Simulation summary

TiRuRh2 (P4/mmm)
functional: LDA
volume: 13.4 Å³/atom

Ag2Pt3Zn (P4/mmm)
functional: LDA
lowest optical phonon at the zone centre (negative if imaginary): 56.49 cm⁻¹

Ni5AsTe2 (I4/mmm)
functional: rVV10
density of states within about 0.2 eV of the Fermi level: 0.810 states/eV per atom
shear modulus (Hill average): 19.01 GPa
Young's modulus (Hill average): 49.94 GPa
elastic constant C11: 100.7 GPa
elastic constant C12: -10.72 GPa
elastic constant C13: 40.23 GPa

Zn2HgO3 (C2/m)
functional: HSE06
calculated band gap: 2.12 eV

orthorhombic molybdenum nickel boride
functional: PBEsol
volume: 10.1 Å³/atom
experiment: volume = 10.23 Å³/atom (diffraction)

Sc2NiAs (Amm2), under biaxial strain of -2% in the (001) plane
functional: r2SCAN
density of states within about 0.2 eV of the Fermi level: 0.522 states/eV per atom
mean Fermi velocity: 3.116 10⁵ m/s
energy relative to the unstrained cell: 9.775 meV/atom
mean in-plane stress, positive in tension: -4.580 GPa

CsRbNa2Ti2O6 (Amm2), +1.2% strain applied along the [100] axis
functional: r2SCAN+D3(BJ)
energy relative to the unstrained cell: 1.427 meV/atom
uniaxial stress, positive in tension: 2.522 GPa

GaAl3As3Sb (R3m)
functional: r2SCAN
mean electron mass: 0.15 m_e

Rb4TlBr5 (I4)
functional: HSE12s
remark: doubtful
hole mass (harmonic mean over directions): 1.130 m_e

Sr2AgSb (R-3m)
functional: r2SCAN
energy of formation: -0.81 eV/atom

Rb4IrO4 (C2/m)
functional: PBEsol
remark: doubtful: the gap is so narrow that the bands may be inverted
mean electron mass: 4.57 m_e

bismuthinite (Bi2S3) (Pnma)
functional: r2SCAN+D3(BJ)
remark: without LO-TO splitting
top optical phonon: 307 cm-1

Ti3Ir2Ga3 (P-62m)
functional: PET-OMAD-S (machine-learned potential)
shear modulus (Hill average): 67.56 GPa
Young's modulus (Hill average): 177.2 GPa
elastic constant C11: 230.9 GPa
elastic constant C12: 135.8 GPa
elastic constant C13: 104.8 GPa
elastic constant C33: 257.0 GPa

Re4S4Te3Se (R3m)
functional: HSE06
volume: 20.5 Å³/atom

NaGaSe2 (I-42d)
functional: PBEsol
hole mass (harmonic mean over directions): 0.448 m_e

KLu2NbO6 (R3)
functional: OFR2
energy of formation: -3.07 eV/atom